Computed values

PBEsol run on Mn5In intermetallic [#65], uniaxial strain ∥ [010]: -1% finished: mean atomic volume = 12 Å³/atom
MACE-MPA-0 (machine-learned potential) run on lanthanum fluoride (LaF3) [#194] finished: mean atomic volume = 14 Å³/atom; vs experiment: volume 13.70 Å³/atom (diffraction)
MACE-MPA-0 (machine-learned potential) run on Pb3Zn4S5Se2 [#160] finished: mean atomic volume = 26 Å³/atom
HSE06 run on TaSn [F-43m] finished: mean atomic volume = 31 Å³/atom
HSE06 run on Sr2LuO3F [#129] finished: mean atomic volume = 17 Å³/atom
PBEsol run on Hf2IrSi2 [C2/m] finished: mean atomic volume = 16 Å³/atom
r2SCAN run on BeHg3Te3S [#160] finished: mean atomic volume = 29 Å³/atom
r2SCAN run on MgZn7S7Se [#156] finished: mean atomic volume = 20 Å³/atom
LDA run on OsO2F4 [#169] finished: mean atomic volume = 12 Å³/atom
PBEsol run on AgLiIn2Te4 [P1] finished: mean atomic volume = 33 Å³/atom
r2SCAN run on titanium copper telluride (Ti4CuTe8) [#216] finished: mean atomic volume = 27 Å³/atom
LDA run on Cr3Co intermetallic [#223], uniaxial strain ∥ [001]: -1.6% (remark: doubtful) finished: mean atomic volume = 10 Å³/atom
MACE-MPA-0 (machine-learned potential) run on copper mercury scandium sulfide (Cu2HgSc2S5) [#8] finished: mean atomic volume = 23 Å³/atom
PBEsol run on Ca4ZnCu5Sn2 intermetallic [#38] finished: mean atomic volume = 19 Å³/atom
HSE06 run on La2Ni3MnGa4 intermetallic [#115] finished: mean atomic volume = 18 Å³/atom
r2SCAN run on Pd4AuCuSn4 [Pm] finished: mean atomic volume = 19 Å³/atom
TPSS run on B2 WMo, biaxial ε_∥ = +2%, (001) plane finished: mean atomic volume = 16 Å³/atom
TM run on Cs2Cd2AsBi [#99] finished: mean atomic volume = 34 Å³/atom
r2SCAN run on yttrium gallium bromide (YGaBr6) [#225] finished: mean atomic volume = 37 Å³/atom
HSE06 run on LaZn5 intermetallic [#216] finished: mean atomic volume = 19 Å³/atom; vs experiment: LaZn5 (P6/mmm): volume 18.36 Å³/atom (296 K, diffraction)
HSE06 run on LuZnGe [P63/mmc] (remark: doubtful: it relaxed to a cell whose proportions differ from the given one's by over 8%) finished: mean atomic volume = 19 Å³/atom
MACE-MPA-0 (machine-learned potential) run on Ti10Mn8FeMo intermetallic [#139] finished: mean atomic volume = 13 Å³/atom
r2SCAN run on Sc2PtCu2 [I4/mmm], -2.4% uniaxial strain along [110] finished: mean atomic volume = 16 Å³/atom
SCAN run on chalcopyrite magnesium silicon arsenide, biaxial ε_∥ = -4.5%, (100) plane finished: mean atomic volume = 22 Å³/atom